Simulation summary

According to RPA, Ti2GeC MAX phase (P63/mmc, #194) (using the r²SCAN-relaxed structure) has a bulk elastic modulus of 165 GPa. In experiments on it, the bulk modulus is 211 GPa (MAX phase). According to PET-OMAD, Reuss's bound at 300 K, on a structure that the potential relaxed and DFT didn't, sylvite (KCl) has a bulk elastic modulus of 15 GPa. As measured, it has a bulk modulus of 18.1 GPa (295 K, Voigt-Reuss-Hill average of measured elastic constants). According to PBE+D3, sodalite-type WAl6Ca4O16 (I-43m, #217) (remark: D3 may have made this false) has a bulk elastic modulus of 84 GPa. In the lab, WAl6Ca4O16 (sodalite type) shows a bulk modulus of 59 GPa. At the BLYP level, rhombohedral Na3Li(SO4)2·6H2O (R3c, #161) shows a bulk elastic modulus of 27 GPa. According to optB86b-vdW, cubic BaF2 has a bulk elastic modulus of 59 GPa. When it is measured, the bulk modulus is 57.6 GPa. According to AFQMC, under hydrostatic pressure, zinc-blende GaAs (using the r²SCAN-relaxed structure) (remark: in a supercell of 8 atoms, carried to the infinite crystal by the RPA) has a bulk elastic modulus of 86 GPa. In experiments on it, the bulk modulus is 74.8 GPa (single crystal, 300 K, from single-crystal elastic constants). At the vdW-DF2 level, gamma-Sn3N4 shows a bulk elastic modulus of 126 GPa. As measured, it has a bulk modulus of 149 GPa (γ, spinel, equation of state). According to LDA, Reuss's bound, as under hydrostatic pressure, otavite (CdCO3) has a bulk elastic modulus of 109 GPa. In experiments on it, the bulk modulus is 98 GPa (powder, 295 K, X-ray P-V data to 7.3 GPa). At the r2SCAN+D3, Reuss's bound, as under hydrostatic pressure level, matlockite-type PbBrF shows a bulk elastic modulus of 43 GPa. According to LDA, sursassite (Mn2Al3Si3O14H3) has a bulk elastic modulus of 156 GPa. At the MS2 level, BiAgCs2Br6 double perovskite shows a bulk elastic modulus of 24 GPa. Experiment gives it a bulk modulus of 27.3 GPa. According to optB86b-vdW, BeAlSiO4(OH) (P21/c) has a bulk elastic modulus of 147 GPa. As measured, it has a bulk modulus of 159 GPa (euclase, single crystal, isothermal, pressure derivative assumed 4, static compression). At the r2SCAN+rVV10 level, thenardite-type Cd2SiO4 shows a bulk elastic modulus of 135 GPa. In experiments on Cd2SiO4 (Fddd), the bulk modulus is 119.5 GPa (by diffraction, on a single crystal). At the HSE06 level, fluorite-type Ga2Au shows a bulk elastic modulus of 75 GPa. At the optB88-vdW level, orthorhombic PbFeO4B (Pnma, #62) shows a bulk elastic modulus of 75 GPa. According to optB88-vdW, cubic CdF2 has a bulk elastic modulus of 103 GPa. Experiment gives it a bulk modulus of 106 GPa. At the vdW-DF3-opt2 level, forsterite (Mg2SiO4) shows a bulk elastic modulus of 124 GPa. Experiment gives it a bulk modulus of 128.6 GPa (300 K, adiabatic). At the LAK level, triclinic NaCaB5O6(OH)6·5H2O (P-1, #2) shows a bulk elastic modulus of 44 GPa. At the HSE06, Reuss's bound, as under hydrostatic pressure level, TlSe-type InTlSe2 shows a bulk elastic modulus of 24 GPa. At the r²SCAN level, tetragonal Ni2YB2C (I4/mmm, #139) shows a bulk elastic modulus of 194 GPa. As measured, it has a bulk modulus of 180 GPa (body-centred tetragonal borocarbide, single crystal, resonant ultrasound spectroscopy). According to B3LYP, monoclinic Ca4GdO10B3 (Cm, #8) has a bulk elastic modulus of 101 GPa. At the PET-OMAD, Reuss's bound at 300 K, on a structure that the potential relaxed and DFT didn't level, Re3B (Cmcm) shows a bulk elastic modulus of 350 GPa. When it is measured, the bulk modulus is 409 GPa (high-pressure X-ray diffraction). At the PBE+U level, scheelite-type MoBaO4 shows a bulk elastic modulus of 55 GPa. Experimentally, MoBaO4 (I41/a) has a bulk modulus of 56 GPa (scheelite, high-pressure synchrotron powder X-ray diffraction). At the vdW-DF-cx level, β-Ga2O3 (C2/m, #12) shows a bulk elastic modulus of 166 GPa. Measurements on it find a bulk modulus of 185 GPa (β, 298 K, Voigt average of measured single-crystal stiffnesses).